SiGe in P63mc, No. 186; DFT (PBEsol); atomic volume 21.2 Å3/atom
C14H9I in Pnma, No. 62, at 3 GPa; vdW-DF2; atomic volume 10.3 Å3/atom; vs experiment: C14H9I (Pnma) at ambient pressure: volume = 11.48 Å³/atom (293 K, diffraction)
Sc3CoIn in P63/mmc, -2.4% uniaxial strain along [1-100]; MACE-MPA-0 (machine-learned potential); atomic volume 20.7 Å3/atom
SrBi2NbO6 in R3; SevenNet-0 (machine-learned potential) (remark: doubtful: it relaxed to a cell whose proportions differ from the given one's by over 8%); atomic volume 16.0 Å3/atom
PuIn3 in Pm-3m; OFR2; atomic volume 24.1 Å3/atom
Zr3Ga in Pm-3m, No. 221; r2SCAN meta-GGA; atomic volume 20.5 Å3/atom
SrCa3Ir2Ag2N2 in Pmna, No. 53; r2SCAN meta-GGA; atomic volume 20.0 Å3/atom
KRuO3 in P21/c, -0.5% biaxial strain in the (001) plane; HSE06 hybrid DFT; atomic volume 20.0 Å3/atom
Ba2CdGa7 in P-4m2; DFT (PBEsol); atomic volume 22.5 Å3/atom
Li2MgHgN2 in R3m, No. 160; r2SCAN meta-GGA; atomic volume 11.7 Å3/atom
HgCd3Se2Te2 in R3m, No. 160, -3% biaxial strain in the (10-10) plane; DFT (PBEsol); atomic volume 30.5 Å3/atom
AgCu8 in I4/mmm, No. 139; EAM (force field); atomic volume 12.6 Å3/atom